With rSCAN, we obtain for rock-salt AlAs in Fm-3m an atomic volume of 18.2 Å^3/atom. In experiments on AlAs (F-43m), the volume is 22.67 Å³/atom (diffraction).
With PBE+D3(BJ), we obtain for W3MoSeS5Te2 in Pm an atomic volume of 19.6 Å^3/atom.
Calculations on monoclinic H₂KN with MACE-MPA-0+D3(BJ) (machine-learned potential) yield an atomic volume of 13.1 Å^3/atom. In experiments on it, the volume is 13.86 Å³/atom (diffraction).
Calculations on Hg3ZnSeSTe2 in Cm with PET-OMAD-S (machine-learned potential) yield an atomic volume of 28.9 Å^3/atom.
With PET-OMat-S (machine-learned potential), we obtain for ordered CoAuIn₁.₅Al₁.₅ in Pm an atomic volume of 18.1 Å^3/atom.
Calculations on Cd₂SeTe₂Zn in Imm2 with DFT-r2SCAN yield an atomic volume of 30.7 Å^3/atom.
Calculations on TaWMo in Fmm2 with PET-OMat-S (machine-learned potential) yield an atomic volume of 16.6 Å^3/atom.
With DFT-PBEsol, we obtain for NiAs-type PtBi in P63/mmc an atomic volume of 22.6 Å^3/atom. Experiment gives it a volume of 22.13 Å³/atom (diffraction).
With PET-MAD-S 1.6 (machine-learned potential), we obtain for Br₃KPb in Amm2 an atomic volume of 38.7 Å^3/atom.
Calculations on CsI3 in Pnma with DFT-PBEsol yield an atomic volume of 46.5 Å^3/atom. As measured, it has a volume of 47.45 Å³/atom (diffraction).
With MACE-MPA-0+D3(BJ) (machine-learned potential), we obtain for Ga2Al2As3P in Pm an atomic volume of 22.1 Å^3/atom.
With PBE+D3(BJ), we obtain for Br₃ClCuMg in Cm an atomic volume of 24.1 Å^3/atom.
Calculations on ZrGeO4 in C2/m with DFT-PBEsol yield an atomic volume of 12.9 Å^3/atom. Experimentally, ZrGeO4 (I41/a) has a volume of 10.41 Å³/atom (diffraction).
With DFT-r2SCAN, we obtain for willemite-II N₄Si₃ an atomic volume of 9.6 Å^3/atom. Experimentally, N4Si3 (P63/m) has a volume of 10.39 Å³/atom (200 K, diffraction).
With DFT-PBE, we obtain for N₂VW in Imm2 an atomic volume of 9.5 Å^3/atom.
With SevenNet-0 (machine-learned potential), we obtain for KO₆ScSn₂ in Pmm2 an atomic volume of 14.1 Å^3/atom.
With SevenNet-0 (machine-learned potential), we obtain for berlinite AlO₄P an atomic volume of 13.8 Å^3/atom. As measured, AlO4P (P3121) has a volume of 12.88 Å³/atom (298 K, diffraction).
With optB88-vdW, we obtain for Si₃Ti₃V₂ in P6₃/mcm an atomic volume of 14.5 Å^3/atom.
With MACE-MPA-0 (machine-learned potential), we obtain for IMnSbSe₂ in C2/m an atomic volume of 28.2 Å^3/atom. As measured, it has a volume of 27.15 Å³/atom (153 K, diffraction).
With DFT-r2SCAN, we obtain for ordered Hf₀.₂₅Ti₀.₂₅Zr₀.₅SiO₄ in C2 an atomic volume of 9.6 Å^3/atom.
With rigid-ion Morse (force field), we obtain for ordered Sn₀.₅Si₀.₅O₂ in P2 an atomic volume of 16.9 Å^3/atom.
With MACE-MPA-0+D3(BJ) (machine-learned potential), we obtain for Janus SSeSn in P3m1 an atomic volume of 24.0 Å^3/atom.
Calculations on CaHfO2F2 in R3m with DFT-PBE yield an atomic volume of 12.6 Å^3/atom.
Calculations on InPbPd₆ in P4/mmm with DFT (LDA) yield an atomic volume of 15.7 Å^3/atom.
Calculations on AuIn in Pm with DFT (LDA) yield an atomic volume of 20.5 Å^3/atom.
With DFT-PBEsol, we obtain for L10 CuNi an atomic volume of 10.8 Å^3/atom.
Calculations on Nb2AsP in Imm2 with PET-OMat-S (machine-learned potential) yield an atomic volume of 17.0 Å^3/atom.
Calculations on ordered Cd₀.₂₅Hg₀.₇₅Se₀.₂₅Te₀.₇₅ in R3m with DFT-PBEsol yield an atomic volume of 33.1 Å^3/atom.
With DFT-r2SCAN, we obtain for In3YN4 in P21/m an atomic volume of 13.2 Å^3/atom.
With DFT-PBE, we obtain for ordered SnS₁.₂₅Se₀.₅Te₀.₂₅ in Cm an atomic volume of 26.6 Å^3/atom.
With DFT-PBEsol, we obtain for S₄SnTi in Imma an atomic volume of 21.4 Å^3/atom.
With SevenNet-0+D3(BJ) (machine-learned potential), we obtain for ordered BiSbS₁.₅Te₀.₅Se in Pm an atomic volume of 26.4 Å^3/atom.